DFT results

Eu3CdO4 (space group Pm-3m) by MACE-MPA-0 (machine-learned potential) => G_H 55.78 GPa, E_VRH 140.3 GPa, c11 182.4 GPa, c12 53.48 GPa, c44 50.64 GPa, Hill-averaged Poisson ratio 0.258
Y4PSe3 (space group Pm-3m) by SevenNet-l3i5 (machine-learned potential) => G_H 32.33 GPa, E_VRH 86.00 GPa, c11 190.6 GPa, c12 31.18 GPa, c44 15.82 GPa
CoPt2Si6 (space group I4/mmm) by PET-OMat-S (machine-learned potential) => G_H 24.64 GPa, E_VRH 70.04 GPa, c11 206.0 GPa, c12 92.65 GPa, c13 136.9 GPa, c33 204.1 GPa
β-GaS by PBE+D3(BJ) => G_H 21.40 GPa, E_VRH 53.38 GPa, c11 109.8 GPa, c12 29.63 GPa, c13 10.75 GPa [lab value: C11 122 GPa (Brillouin scattering by Polian et al.), C12 33.4 GPa (Brillouin scattering by Polian et al.), C13 14.3 GPa (single crystal)]